Calculated properties

Crystal; Symmetry; Theory; Result; experiment
Mo₂CeLaO₈; I4̄; HSE06; calculated direct band gap 1.75 eV; -
CeNaP₂O₇; Pnma; r²SCAN+U; calculated direct band gap 1.96 eV; -
AlInSr₃O₆; R3̄c; HSE06; "calculated direct band gap 4.62 eV; calculated electronic band gap E_g with SOC included 4.46 eV"; -
MgNbRuGa; F-43m; r²SCAN; calculated direct band gap 1.31 eV; -
Np₂MgRb₂Se₆; C2/m; HSE06; calculated direct band gap 2.59 eV; -
bismuth copper oxytelluride; P4/nmm; HSE06; "calculated direct band gap 0.74 eV; calculated electronic band gap E_g with SOC included 0.20 eV; calculated min. direct gap (incl. SOC) 0.28 eV"; optical gap = 0.4 eV (optical absorption)
NaAuI₄O₁₂; P2₁/c; HSE06; "calculated direct band gap 3.64 eV; calculated electronic band gap E_g with SOC included 3.62 eV; calculated min. direct gap (incl. SOC) 3.68 eV"; NaAuI4O12 (P1): band gap = 2.6 eV
AgSrO₂; C2/m; r²SCAN; calculated direct band gap 0.96 eV; -